First-principles data

HfZr2C3 in P-3m1 by GGA-PBE → density 8.524 g/cm³, mean distance to the nearest neighbour 2.340 Å, lattice constant a 3.316 Å, lattice constant c 8.120 Å, mean distance from the Zr site to its 6 nearest neighbours 2.352 Å
LaZrNO₂ in Pmma, under 2.5 GPa pressure by r²SCAN → calculated band gap 1.75 eV [observed: LaZrNO2 (Pnma) at ambient pressure: band gap = 2.8 eV]
KSbSe₂ in P2/c, under uniaxial strain of +4.5% in the [001] direction, other dimensions fixed by HSE06@PBE → calculated band gap 1.88 eV
B3 BeTe by GGA-PBE → density 4.982 g/cm³, mean distance to the nearest neighbour 2.455 Å, lattice constant a 5.669 Å, mean distance from the Be site to its 4 nearest neighbours 2.455 Å [observed: density = 5.09 g/cm³ (zincblende, calculated density), a = 5.61 Å (sphalerite)]